Calculated properties

[r²SCAN] YIn3N4 (P-43m): volumetric mass density = 6.255 g/cc, mean nearest-neighbour (NN) spacing = 2.186 Å, lattice parameter a = 5.065 Å, average distance from In to its 4 nearest neighbors = 2.178 Å
[HSE06] ordered Hg0.75Zn0.25Se0.5S0.25Te0.25 (Cm, no. 8): electron band mass = 0.04 m_e
[r²SCAN] ordered AlAs0.4Sb0.6 (R-3m, no. 166), -1% (11-20) biaxial strain: length of lattice vector c = 49.31 Å, volumetric mass density = 5.119 g/cc, mean nearest-neighbour (NN) spacing = 2.698 Å, minimum first-shell coordination distance d_min of Sb = 2.808 Å, maximum first-shell Sb–neighbour separation r_max = 2.892 Å, strain perpendicular to the (11-20) plane = 0.996 %
[PBEsol] CsNbO3 (cesium niobate) (P4mm, no. 99): volume per atom = 17.6 Å³/atom; vs experiment: CsNbO3 (P21/c): volume 18.67 Å³/atom (diffraction)
[evGW0@r²SCAN] BaSr2BPO3 (P63mc, no. 186): calculated bandgap = 3.69 eV
[HSE06] WPt2S6 (C2/m, no. 12): calculated bandgap = 0.00 eV
[PET-OMat-S (machine-learned potential)] L12 Pd3Sn (Pm-3m), +1.2% biaxial strain in the (001) plane: volume per atom = 16.6 Å³/atom; vs experiment: unstrained Pd3Sn (Pm-3m): volume 15.71 Å³/atom (diffraction)
[r²SCAN] NbMo2 (Fmmm, no. 69): volume per atom = 16.3 Å³/atom
[HSE06] V2Pt (Fmmm, no. 69), in the V2Ni lattice: lowest q = 0 optical phonon frequency ν_opt (minus sign if imaginary) = 106.6 cm-1
[PBEsol] η-AuSn4 (Ccce, no. 68), uniaxial strain ε = +0.8% along [100]: density of electronic states g(E) within roughly 0.2 eV on either side of the Fermi level = 0.449 states/eV per atom, energy difference ΔE with respect to the unstrained lattice = 0.212 meV/atom, uniaxial normal stress (compression negative) = 0.377 GPa
[PBEsol] Ra2SrBr6 (P-62m, no. 189): calculated Eg (direct) = 3.510 eV
[mBJ] LiCuSc2Te4 (I-42m): calculated Eg (direct) = 1.574 eV
[PBEsol] Na2MnI5Br (I4mm): magnetic moment per atom = 0.34 μB per atom
[HSE06] Hf3MoC4 (Pmmm, no. 47): density of electronic states g(E) within roughly 0.2 eV on either side of the Fermi level = 0.299 states/eV per atom
[r²SCAN] ordered Hf0.8Zr0.2 (I4/m, no. 87), in the Sc4Zr lattice: ab-plane electron-phonon resistivity at room temperature = 63.02 micro-ohm cm, c-axis electron-phonon resistivity at room temperature = 78.98 micro-ohm cm, λ = 1.195, average distance an electron travels between collisions at room temperature = 1.767 nm
[LDA] AlGa2P2Sb (Cm, no. 8), +1% (100) biaxial strain: volume per atom = 22.6 Å³/atom